Q: What does r2SCAN+rVV10 give for NaAuSe in P4/nmm?
A: The heat of formation is -0.5 eV atom⁻¹.

Q: What does DFT-PBEsol give for HfSnS2Se2 in P3m1, #156 (-1.5% biaxial strain in the (0001) plane)?
A: The reciprocal of the direction-averaged inverse hole effective mass is 0.362 m_0.

Task: estimate the DFT (LDA) result for D03-ordered Fe3Al (at 12 GPa).
Answer: density of states within about 0.2 eV of the Fermi energy 1.311 states/eV per atom, mean carrier speed at the Fermi energy 1.709 10⁵ m/s, spin polarization near the Fermi level 20.85 % and highest spin moment of any atom 2.123 μB
Measurements on Fe3Al (Fm-3m) at ambient pressure find an ordered moment of 1.46 μB (for Fe, Fe II site, average).

Task: estimate the DFT-r2SCAN result for BiAlO3 in P6_3/mmc, #194.
Answer: average volume per atom 13 Å3/atom

Q: What does MACE-MPA-0 (machine-learned potential) give for InGaPAs in C2 (I212121 order)?
A: The average volume per atom is 25 Å3/atom.

Task: estimate the DFT-r2SCAN result for vacancy-ordered double perovskite Rb2WCl6 in Fm-3m.
Answer: bulk modulus 15 GPa

Task: estimate the WC result for BaLi2Se2 in I4/mmm (remark: without LO-TO splitting).
Answer: highest Γ-point phonon frequency 417 cm^-1

Task: estimate the DFT-PBEsol result for AuTe2I in Pmma (-3% biaxial strain in the (001) plane).
Answer: lattice parameter a 12.02 Å, b-axis length 3.957 Å, c lattice constant 4.890 Å, ρ_calc 8.267 g/cc, mean NN distance 2.821 Å and shortest I–neighbor distance in the first coordination shell 3.228 Å
Experimentally, AuTe2I (Pmma) has a = 12.579, b = 4.056, c = 4.741 Å (diffraction, on the paper's own axes).

Q: What does DFT-PBEsol give for LuTaP2Cl2 in R-3m (at 6 GPa)?
A: The density of states within about 0.2 eV of the Fermi energy is 0.498 states/eV per atom.

Q: What does DFT-PBE give for Hf5Al2C3 in R-3m, #166 (-2.4% biaxial strain in the (0001) plane) (remark: doubtful)?
A: The density of states within about 0.2 eV of the Fermi energy is 0.266 states/eV per atom.

Task: estimate the GFN1-xTB (tight binding) result for Cu2ClI in R-3m, #166 (remark: without LO-TO splitting).
Answer: highest Γ-point phonon frequency 192 cm^-1

Task: estimate the DFT (LDA) result for GeSnO2 in P4mm, #99.
Answer: calculated smallest direct gap 1.565 eV